Calculated properties

crystal; space group; system; method; remark; result; expt.
B20 cobalt monosilicide; P213, cubic; (001) plane strained biaxially by +2.4%; DFT (PBEsol); -; "calculated density 6.646 g cm⁻³; average nearest-neighbor distance 2.291 Å; shortest center-to-vertex distance in the Co coordination polyhedron 2.291 Å; maximum first-shell bond length around cobalt 2.744 Å; (001) out-of-plane strain -1.713 %"; unstrained CoSi (cubic, P213): density 6.6 g/cm³
OII-hafnium(IV) oxide; -; (010) plane strained biaxially by -1%; SCAN; -; calculated band gap 4.04 eV; unstrained HfO2 (phase not stated): band gap 5.8 eV (approximate)
Cu5Ge2; R-3m, rhombohedral; (0001) plane strained biaxially by -3.6%; DFT (PBE); -; (0001) out-of-plane strain 3.365 %; -
Hf2BiNaO6; I-42m, tetragonal; -; DFT (PBE); doubtful: it includes the strain energy of another functional's geometry; formation energy -2.64 eV per atom; -
Ta2NbC2Si; P-3m1, trigonal; -; DFT (PBE); doubtful: it includes the strain energy of another functional's geometry; formation energy -0.48 eV per atom; -
ordered Ba0.5Sr0.5TiO3; P4/mmm, tetragonal; ε_[001] = +1%, uniaxial; GW (G₀W₀@PBE); -; calculated band gap 3.16 eV; Ba0.5Sr0.5TiO3 (alloy, Pm-3m): optical gap 3.05 eV (film, spin-coated at 5500 rpm on Si, annealed at 850 C, Tauc plot from reflectance)
Sc2LuTiO6; R32, rhombohedral; -; DFT (PBE); -; formation energy -3.13 eV per atom; -
Ga7P2As5; R3m, rhombohedral; -; DFT (PBE); -; "unit-cell edge length a 4.016 Å; c 68.88 Å; calculated density 4.787 g cm⁻³; average nearest-neighbor distance 2.442 Å"; -
MgNaP; P63mc, hexagonal; -; BLYP; -; calculated direct gap Eg,dir 0.948 eV; -
GaBNAs; P3m1; -; rev-vdW-DF2; -; formation energy -0.33 eV per atom; -
Ni3Cu3Sn2; R-3m; at 20 GPa; DFT (PBEsol); -; mean density of states in a window of roughly ±0.2 eV centred on EF 0.384 states/eV per atom; -
wurtzite BP; P63mc; -; optB88-vdW; -; bulk modulus K 159 GPa; BP (F-43m): bulk modulus 172 GPa
PdCd3; Pm-3m; +3% uniaxial strain along [001]; DFT (PBEsol); -; "calculated density 10.18 g cm⁻³; average nearest-neighbor distance 2.905 Å; shortest center-to-vertex distance in the Pd coordination polyhedron 2.905 Å; maximum first-shell bond length around palladium 2.969 Å; mean lateral strain ε_lat -1.252 %"; -
SnZnCdO4; Pmc21, orthorhombic; under an applied pressure of 4 GPa; WC; -; mean atomic volume 11.5 A^3/atom; -
ferric antimonate (FeSbO4); F222, orthorhombic; -; PET-OMat-S (machine-learned potential); -; mean atomic volume 12.9 A^3/atom; -
ordered Sn0.125Si0.875C; P3m1, trigonal; +3% [11-20] uniaxial strain, lateral dimensions fixed; GFN1-xTB (tight binding); -; "energy difference ΔE with respect to the unstrained lattice 12.22 meV/atom; applied uniaxial stress (σ > 0 for tension) 11.06 GPa"; -
body-centered tetragonal zinc monoxide; -; -; PBEsol+D3; -; "C33 244.4 GPa; C44 31.66 GPa; Poisson's ratio (Hill) 0.406; speed of sound (longitudinal, polycrystalline) 5.671 km/s; shear sound speed (polycrystalline) 2.258 km/s; elastic-constant Debye temperature TD 331.4 K"; "ZnO (P63mc): longitudinal speed of sound 6350 m/s, transverse speed of sound 2.84 km/s (Voigt-Reuss-Hill average of measured elastic constants); ZnO (wurtzite, P63mc): Poisson's ratio 0.356 (Voigt average from measured single-crystal stiffnesses), Debye temperature 400 K (300 K)"
thallium bismuth diselenide (TlBiSe2); R-3m, rhombohedral; -; PET-OMAD-S (machine-learned potential); -; mean atomic volume 28.6 A^3/atom; -
Ni7Ge2Si2; P3m1, trigonal; -; AM05; -; mean density of states in a window of roughly ±0.4 eV centred on EF 0.518 states/eV per atom; -
hexagonal tungsten mononitride; P-6m2, hexagonal; -; DFT (PBE); -; mean atomic volume 10.4 A^3/atom; volume 10.23 Å³/atom (diffraction)
MoOS; P4/nmm, tetragonal; -; DFT (PBE); doubtful: it includes the strain energy of another functional's geometry; formation energy -0.81 eV per atom; -
NbTi5N6; P-3m1, trigonal; ε_[1-100] = +2.25%, uniaxial; r2SCAN meta-GGA; -; "unit-cell edge length a 3.057 Å; c 14.78 Å; calculated density 5.857 g cm⁻³; average nearest-neighbor distance 2.125 Å; shortest center-to-vertex distance in the Ti coordination polyhedron 2.107 Å; maximum first-shell bond length around titanium 2.156 Å"; -
V2Ni; Fm-3m; at 6 GPa; PET-OMat-S (machine-learned potential); without LO-TO splitting; ω_max(Γ) 245 cm⁻¹; -
ordered In0.5Al0.5Sb; Amm2, orthorhombic; [100]–[010] shear strain: +3%; r2SCAN meta-GGA; -; "mean density of states in a window of roughly ±0.2 eV centred on EF 0.420 states/eV per atom; σ_shear 0.806 GPa"; -